| crystal | space group | case | observed | functional | remark | result |
|---|---|---|---|---|---|---|
| MgLi2SiS2Se2 | C2 | - | - | GGA-PBEsol | - | static dielectric constant 7.2 |
| PbInAsSe | R3m | - | - | SevenNet-0 (machine-learned potential) | doubtful: the cell is unstable against strain in DFT | shear modulus (Hill average) 7.25 GPa; Young's modulus (Hill average) 20.15 GPa; elastic constant C11 37.88 GPa; elastic constant C12 20.29 GPa; elastic constant C13 28.37 GPa; elastic constant C33 57.84 GPa |
| Ag2Cu7 | Immm | - | - | EAM (force field) | - | bulk modulus 120 GPa |
| cesium hexafluoroiridate(IV) (Cs2IrF6) | Fm-3m | +3% (111) biaxial strain | - | vdW-DF-C09 | - | net magnetic moment 0.11 μB per atom |
| SnGePb6 | Pmm2 | at 1 GPa | - | OFR2 | - | density of states within about 0.2 eV of the Fermi level 0.260 states/eV per atom |
| Ca2Ir4ZnSi3 | P-4m2 | - | - | PET-OMAD-S (machine-learned potential) | - | formation energy -0.80 eV per atom |
| In4GaN4Bi | R3m | - | - | SevenNet-0 (machine-learned potential) | - | bulk modulus 67 GPa |
| Ge2N2O | Cmc21 | [010] axis strained uniaxially by +1% | - | mBJ | - | calculated smallest direct gap 4.683 eV |
| Hf2FeIr | P4/mmm | - | - | MN15-L | - | density of states within about 0.2 eV of the Fermi level 0.613 states/eV per atom; mean Fermi velocity 4.523 10⁵ m/s; spin polarisation near the Fermi level -16.91 %; largest spin moment on one atom 2.468 μB |
| Cd2HgZnS4 | Cm | - | - | DFT-LDA | - | mean electron effective mass 0.08 electron masses |
| Ca2ReO4 | I4/mmm | in the Ca2MnO4 lattice | - | TASK | - | calculated band gap 0.00 eV |
| Lu2ZnNi2 | Immm | [100] axis strained uniaxially by -4.5% | - | r2SCAN meta-GGA | - | longest distance from Lu to its first shell of neighbours 3.417 Å; mean transverse strain 1.920 % |
| Hf3Zr3PdSb2 | P-62m | - | - | r2SCAN meta-GGA | - | volume 21.6 Å³ per atom |
| HfO2 | Pbca | - | HfO2 (monoclinic, P21/c): smallest direct gap = 5.61 eV (powder, 300 K, diffuse reflectance) | TPSS | - | calculated smallest direct gap 4.426 eV |
| GeSn2Zn3O6 | P4mm | - | - | r2SCAN+rVV10 | - | lattice constant a 3.813 Å; lattice constant c 12.07 Å; density 5.698 g/cm³; mean distance to the nearest neighbour 2.038 Å; shortest distance from Ge to its first shell of neighbours 2.111 Å; longest distance from Ge to its first shell of neighbours 2.111 Å |
| corundum-type Mg4Ta2O9 | - | - | - | r2SCAN meta-GGA | - | calculated smallest direct gap 4.811 eV |
| Lu3Pb7 | Cmmm | - | - | GGA-PBEsol | without LO-TO splitting | highest zone-center phonon frequency 113 cm⁻¹ |
| Ru7In3 | C2/m | - | - | GGA-PBEsol | - | volume 15.2 Å³ per atom |
| Ga4N2PSb | R3m | - | - | r2SCAN+rVV10 | - | density of states within about 0.2 eV of the Fermi level 0.171 states/eV per atom |
| Hf2PdN | Cmcm | - | - | BLYP | - | density of states within about 0.2 eV of the Fermi level 0.669 states/eV per atom |
| PrAuO3 | R-3c | - | - | GGA-PBEsol | - | formation energy -1.64 eV per atom |
| NaCu2VS4 | P-42m | [110] axis strained uniaxially by +1.2% | - | r2SCAN meta-GGA | doubtful | hole mass (harmonic mean over directions) 0.835 m_e |
| BeSnPSb | Cc | - | - | r2SCAN meta-GGA | - | transverse speed of sound in a polycrystal 2.975 km/s; elastic Debye temperature 341.4 K |
| In5Ga3Se7S | P3m1 | - | - | MACE-MPA-0+D3(BJ) (machine-learned potential) | - | volume 27.8 Å³ per atom |